Simulation summary

Compound, Symmetry, Case, Method, Remark, Result, measured
TlAuHfO5, P4212, -, r²SCAN, -, average volume per atom 11.9 Å^3/atom, -
MnP-type IrSi, -, -, revTPSS, -, calculated electronic band gap 0.00 eV, -
Fe₈Al, "R3̄, no. 148", -, r²SCAN, -, maximum magnetic moment on an individual atom 2.76 μ_B; magnetisation μ0M 2.20 T; magnitude of the spin polarization at the Fermi level 34 %; FM stabilisation energy against the most favourable competing order 253 meV per magnetic atom, -
InN, -, -, r²SCAN, -, average volume per atom 15.6 Å^3/atom, volume = 15.39 Å³/atom (diffraction)
MnIr₄AlB₂, "R3̄m, no. 166", -, r²SCAN, -, E_f -0.44 eV atom⁻¹, -
Ga₂AlSbTe₆, "P1̄, no. 2", -, r2SCAN+rVV10, -, average volume per atom 32.8 Å^3/atom, -
TeS₇, "P2₁/c, no. 14", "light: 450, lifetime: 1, gap: HSE06, bands: semilocal", AMSET (on r2SCAN's bands), -, μe in the photovoltaic cell 15.9 cm2/V·s; hole drift mobility in the PV cell 4.5 cm2/V·s, -
orthorhombic YFeO₃, "Pnma, no. 62", -, r²SCAN, -, total magnetic moment per atom 0.00 μB/atom, -
B2 TiFe, -, -, derived from r2SCAN and from the RPA on formation and cohesion (on r2SCAN's orbitals), -, RPA correction to the DFT formation energy -0.13 eV atom⁻¹, -
Zr₃Mo₂Co₂Si₂, "Amm2, no. 38", -, r²SCAN, -, volumetric mass density 7.25 g/cm3; formation energy with respect to competing phases 120 meV atom⁻¹; atomization energy per atom 5.71 eV atom⁻¹; D(EF) 0.48 per eV per atom, -
hexagonal FeInO₃, -, -, r2SCAN+U, -, volumetric mass density 6.14 g/cm3, -
BiSb₂Se₅, "Pbam, no. 55", without spin polarization, r2SCAN+rVV10, -, volumetric mass density 6.12 g/cm3; atomization energy per atom 3.00 eV atom⁻¹, -
2H-VS₂, "P6₃/mmc, no. 194", "bands: r2scan, kelvin: 600", r2SCAN+DMFT on the frontier bands at 600 K, -, single-axis instantaneous local moment (frontier-band DMFT) 0.98 μ_B, -
YbCrSb, P4/nmm, -, r2SCAN+rVV10, -, shear modulus of elasticity 36 GPa; elastic modulus (E) 90 GPa, -
SnIr2O6, Pmn21, -, r2SCAN+rVV10, the magnetic order is undecided, maximum magnetic moment on an individual atom 0.26 μ_B; magnetisation μ0M 0.00 T; magnitude of the spin polarization at the Fermi level 0.00 %; FM stabilisation energy against the most favourable competing order -4 meV per magnetic atom, -
Cu₈Bi, "Pmma, no. 51", -, r²SCAN, -, E_f 0.15 eV atom⁻¹, -